DFT results

According to PBE, Ba3GeS5 (Pnma) has an atomic volume of 28.3 Å³ per atom. Measurements on Ba3GeS5 (Pnma) find a volume of 27.49 Å³/atom (296 K, diffraction).